Calculated properties

BaZrO2Se (space group P4/mmm) / HSE06@PBE / calculated smallest direct gap: 3.318 eV
rutile tin dioxide, rutile-type starting structure / DFT (r2SCAN) / c44: 99.51 GPa [experiment: C44 = 103.1 GPa (cassiterite (rutile structure), 298 K)]
CsCl-type LiPd / SevenNet-l3i5 (machine-learned potential) / isotropic shear modulus μ (Hill approximation): 19.69 GPa / Young's modulus E in the Hill approximation: 53.32 GPa / c11: 66.57 GPa / c12: 58.04 GPa / c44: 47.14 GPa / Poisson's ratio (Voigt–Reuss–Hill average): 0.354
ordered CsBr0.5I0.5 (space group No. 123), -1.5% biaxial strain parallel to (001), zero out-of-plane strain / DFT-PBE (remark: without LO-TO splitting) / ω_max(Γ): 76 1/cm
cubic BaTiO3 (space group Pm-3m) / hybrid DFT (HSE06) / calculated E_gap: 3.1 eV [experiment: band gap = 3.41 eV (thermal gap from high-temperature equilibrium conductivity (above 600 C), conductivity minimum vs PO2)]
SrBVO5 (space group P3121) / DFT (r2SCAN) / calculated band gap on the k-point mesh, which may exceed the true gap (0 if below 0.1 eV): 2.37 eV
niobium disulfide (space group No. 164) / DFT (LDA) / average volume per atom: 18 Å³ per atom
NaPb (space group No. 123) / MACE-MPA-0 (machine-learned potential) / incompressibility: 24 GPa
ordered Sn0.25Si0.75C (space group No. 215) / mBJ+SOC / electron effective mass: 0.47 m_0
indium monoselenide (space group No. 140), at the lattice parameters of InTe / DFT (r2SCAN) (remark: without LO-TO splitting) / ω_max(Γ): 214 1/cm [experiment: unstrained InSe (gamma (layered), R3m): highest zone-centre phonon = 227 cm⁻¹ (Raman)]
A15 vanadium-gallium / DFT-PBE / magnetic moment: 0.2 Bohr magnetons per atom
La2NiO6Si (space group No. 123) / HSEsol (remark: not the ground state) / largest atomic spin magnetic moment: 1.653 μ_B